At the PBEsol level, LiCrO<sub>2</sub> (space group C2/m) shows a mean distance from the Li site to its 2 nearest neighbours of 2.056 Å.
According to r2SCAN, HfZr<sub>3</sub>Se<sub>8</sub> (space group R-3m) (+5.4% shear strain between [0001] and [1-100]) has a mean distance to the nearest neighbour of 2.679 Å, a shortest distance from Hf to its first shell of neighbours of 2.645 Å and a longest distance from Hf to its first shell of neighbours of 2.915 Å.
According to PET-OMat-S (machine-learned potential), InAl<sub>2</sub>N<sub>2</sub>As (space group P3m1) has a formation energy of -0.4 eV per atom.
According to MS2, GaB<sub>5</sub>N<sub>5</sub>P (space group P3m1) has a calculated smallest direct gap of 0.530 eV.
At the PBE level, BaSrAl<sub>7</sub>Ge (space group P4mm) shows a lattice constant a of 4.571 Å, a lattice constant c of 11.01 Å, a density of 3.511 g/cm³, a mean distance to the nearest neighbour of 2.826 Å, a shortest distance from Sr to its first shell of neighbours of 3.476 Å and a longest distance from Sr to its first shell of neighbours of 3.540 Å.
At the PBE level, Mg<sub>4</sub>GeSiO<sub>8</sub> (space group C2/m) shows a mean distance from the Ge site to its 6 nearest neighbours of 1.949 Å.
At the PBE level, CuAlSi2N4 (space group I-4) shows an electron effective mass of 0.41 electron masses.
At the PBEsol level, Al<sub>2</sub>PAs (space group R3m) (+2% biaxial strain in the (0001) plane) (remark: without LO-TO splitting) shows a highest zone-center phonon of 410 cm⁻¹.
At the r2SCAN level, rock-salt AgBr (space group Fm-3m) shows a volume of 24 Å³ per atom. As measured, it has a volume of 24.04 Å³/atom (diffraction).
At the AM05 level, La2ScAlO6 (space group P4/mmm) (at 3 GPa) shows a calculated smallest direct gap of 2.864 eV.
At the optB88-vdW level, Al3InGa2N6 (space group P3m1) (remark: doubtful: it includes the strain energy of another functional's geometry) shows a formation energy of -1.1 eV per atom.
According to r2SCAN, Ta<sub>2</sub>O<sub>5</sub> (space group Cm) has a volume of 13 Å³ per atom. As measured, Ta2O5 (Pmmm) has a volume of 12.73 Å³/atom (diffraction).